Calculated properties

Within GGA-PBE, TaNbWC₃ (space group Imm2, No. 44) is found to have a volume per atom of 11.0 Å3/atom.
Within MACE-MPA-0 (machine-learned potential), TiTaMoAl₉ (space group Fmm2, No. 42) is found to have a VRH shear modulus G of 93.64 GPa and a Hill-averaged Young's modulus of 231.9 GPa.
Hf₂ZrC₃ (space group Immm, No. 71) was studied in GGA-PBE, where its volume per atom equals 12.8 Å3/atom.
Within GGA-PBE, CdMn2ZnTe4 (space group Cm) (remark: doubtful) is found to have an electron effective mass m* of 0.71 m_e.
Within r²SCAN, Mo₃ReS₄Se₄ (space group P3m1, No. 156) is found to have an electronic density of states near the Fermi level (within about 0.4 eV) of 0.223 states/eV per atom, an electron spin polarization in an energy window around EF of 27.26 % and a highest spin magnetic moment among all atomic sites of 0.570 μ_B.
Hf₃SnO₈ (space group Amm2, No. 38) was studied in SCAN (remark: doubtful: it includes the strain energy of another functional's geometry), where its ΔEf equals -3.35 eV per atom.
HfSiC2 (space group P3m1) was studied in GGA-PBE (remark: doubtful: it includes the strain energy of another functional's geometry), where its ΔEf equals -0.12 eV per atom.
ordered CdS₀.₅Se₀.₅ (space group P3m1, No. 156) (+1.5% biaxial strain parallel to (0001)) was studied in GGA-PBEsol (remark: without LO-TO splitting), where its highest Γ-point phonon frequency equals 257 cm-1.
NbWAsP₃ (space group Cm, No. 8) was studied in PET-OMAD-S (machine-learned potential), where its ΔEf equals -0.56 eV per atom.
Within r²SCAN, TaVP₂ (space group C2, No. 5) (ε_biax = +1% in the (001) plane, all other strains zero) is found to have a mean nearest-neighbor separation of 2.436 Å, a minimum first-shell coordination distance d_min of Ta of 2.489 Å and a distance from Ta to its farthest first-shell neighbor of 2.551 Å.
TiMoN₂ (space group P3m1, No. 156) was studied in LDA, where its net spin moment equals 0.00 μB per atom.
PdNi3SiGe3 (space group Pm) was studied in LDA (remark: doubtful: it includes the strain energy of another functional's geometry), where its ΔEf equals -0.44 eV per atom.
CdSiTe₂ (space group P-6m2, No. 187) was studied in LDA, where its VRH shear modulus G equals 10.92 GPa, its Hill-averaged Young's modulus equals 30.15 GPa, its C11 equals 53.87 GPa, its C12 equals 43.11 GPa, its C13 equals 25.05 GPa and its C33 equals 83.56 GPa.
Within PBEsol+U, SrCdZnAs2 (space group P3m1) is found to have a volume per atom of 23.5 Å3/atom.
rock salt yttrium arsenide (under 3 GPa) was studied in PET-OMAD-S (machine-learned potential), where its volume per atom equals 22.9 Å3/atom. In the lab, YAs (Fm-3m) at ambient pressure shows a volume of 24.21 Å³/atom (diffraction).
ordered CsTlI₁.₅Cl₁.₅ (space group R3m, No. 160) was studied in LDA, where its harmonic mean of the directional hole effective masses equals 0.655 m_e.
Within GGA-PBEsol, a 2D form of HfSnS₄ is found to have an ionization potential of 6.52 eV.
cubic antiperovskite Ca₃PbO (uniaxial [110] strain of +1%) was studied in AM05, where its lowest optical-branch frequency at the BZ center (negative for an imaginary mode) equals 97.98 cm-1.
Within HSE03, ordered Sc₀.₂₅In₀.₂₅Al₀.₅N (space group P3m1, No. 156) is found to have a computed energy band gap of 2.49 eV.
PdAu₄Cu₃Sn₄ (space group C2/m, No. 12) (under 3 GPa) was studied in LDA, where its volume per atom equals 17.0 Å3/atom.
RuIrCu₆Al₈ (space group Cmmm, No. 65) (uniaxial [100] strain of -0.5%) was studied in MACE-MPA-0 (machine-learned potential), where its volume per atom equals 13.2 Å3/atom.
Within GGA-PBE, PtPdSi₂ (space group Pmc2₁, No. 26) (-1% biaxial strain parallel to (001)) is found to have a strain-induced change in total energy of 2.630 meV per atom and an average in-plane stress (tensile positive) of -2.525 GPa.
LaRh₃Ga₂ (space group P6/mmm, No. 191) (-1% biaxial strain parallel to (0001)) was studied in MACE-MPA-0 (machine-learned potential), where its volume per atom equals 17.7 Å3/atom.
Within GFN1-xTB (tight binding), In₃Ga₃As₅Sb (space group Cm, No. 8) (uniaxial [010] strain of +0.75%) is found to have a volume per atom of 25.8 Å3/atom.